First-principles data

## Hg2 Se1 Te1 (P-4m2, no. 115), [110]–[001] shear strain: +3.6%
Stillinger-Weber (force field) results
remark: without LO-TO splitting
highest-frequency Γ mode without LO–TO splitting: 205 cm-1

## Ag3 Cl1 S1 (R3, no. 146)
vdW-DF-cx results
remark: without LO-TO splitting
highest-frequency Γ mode without LO–TO splitting: 287 cm-1

## Mo1 Se1 Te1, isolated sheet, uniaxial ε = -3% along the shortest lattice translation
GGA-PBE results
remark: without LO-TO splitting
highest-frequency Γ mode without LO–TO splitting: 319 cm-1

## anatase TiO2 (I41/amd), -3% biaxial strain in the (100) plane, other dimensions held
Buckingham (force field) results
remark: without LO-TO splitting
highest-frequency Γ mode without LO–TO splitting: 985 cm-1
experiment: unstrained TiO2 (anatase, I41/amd): highest zone-centre phonon 639 cm⁻¹ (powder, Raman)

## Hf3Si3N8 (P-6), on the lattice of Ge3Si3N8
PET-OMat-S+D3(BJ) (machine-learned potential) results
remark: without LO-TO splitting
highest-frequency Γ mode without LO–TO splitting: 1047 cm-1

## Co9 Mg5 P7 (P-6, no. 174)
PET-OMat-S (machine-learned potential) results
remark: without LO-TO splitting
highest-frequency Γ mode without LO–TO splitting: 429 cm-1

## Ge1 Si3 Ti4 (P2/m, no. 10)
PET-OMat-S (machine-learned potential) results
remark: without LO-TO splitting
highest-frequency Γ mode without LO–TO splitting: 373 cm-1

## tetragonal ZrO2, (001) biaxial strain, ε = -2.4%
rigid-ion Morse (force field) results
remark: doubtful; without LO-TO splitting
highest-frequency Γ mode without LO–TO splitting: 788 cm-1
experiment: unstrained ZrO2 (tetragonal, P42/nmc): highest zone-centre phonon 648 cm⁻¹ (powder, Raman spectroscopy)

## Co5 Cu2 Ni1 (P4/mmm, no. 123)
EAM (force field) results
remark: without LO-TO splitting
highest-frequency Γ mode without LO–TO splitting: 311 cm-1

## B1 Li1 Se2 (P3m1, no. 156)
PET-OMAD-S (machine-learned potential) results
remark: without LO-TO splitting
highest-frequency Γ mode without LO–TO splitting: 773 cm-1

## Mo2SSe2Te (P3m1), at 2 GPa
PET-OMAD-S+D3(BJ) (machine-learned potential) results
remark: without LO-TO splitting
highest-frequency Γ mode without LO–TO splitting: 428 cm-1

## Cd1 S2 Zn1 (P4/mmm, no. 123)
PET-MAD-S 1.6 (machine-learned potential) results
remark: without LO-TO splitting
highest-frequency Γ mode without LO–TO splitting: 306 cm-1